DFT results

Within r2SCAN+U, triclinic FeNb2O6 in #1 is found to have an E_form of -2.64 eV per atom.
orthorhombic LiNiSnO4 in #74 was studied in r2SCAN+U, where its E_form equals -1.67 eV per atom.
MgNbO3 in P-1 was studied in r2SCAN, where its E_form equals -2.86 eV per atom.
rhombohedral KY(CO3)2 in #148 was studied in r2SCAN+rVV10, where its E_form equals -2.34 eV per atom.
Within PBE, hexagonal Li8SnAs in #191 is found to have an E_form of -0.36 eV per atom.
Within r2SCAN+rVV10, tetragonal RbInSe2 in #122 is found to have an E_form of -1.07 eV per atom.
Within PBE, rhombohedral Rb3Mo2Cl9 in #160 is found to have an E_form of -1.45 eV per atom.
Within r2SCAN, cubic Cr6PtSi in #200 is found to have an E_form of -0.12 eV per atom.
Within r2SCAN, hexagonal Th2PtSi3 in #191 is found to have an E_form of -1.01 eV per atom.
Within HSE06, rhombohedral Ca4IrO6 in #167 is found to have an E_form of -2.41 eV per atom.
MgNiTe in F-43m was studied in r2SCAN, where its E_form equals -0.49 eV per atom.
Within PBE, Gadox (Gd2O2S) is found to have an E_form of -3.14 eV per atom. Measurements on it find a formation enthalpy of -1744 kJ/mol (powder, average of compiled experimental values).
Within r2SCAN+rVV10, RaHgSe2 in Amm2 is found to have an E_form of -1.30 eV per atom.
Within r2SCAN, trigonal Mg3Co2H12 in #147 (non-spin-polarized) is found to have an E_form of -0.22 eV per atom.
Within r2SCAN+rVV10, monoclinic PdAl2S4 in #14 is found to have an E_form of -0.98 eV per atom.
Within PBE, Cs3AuTe in Cmc21 is found to have an E_form of -0.70 eV per atom.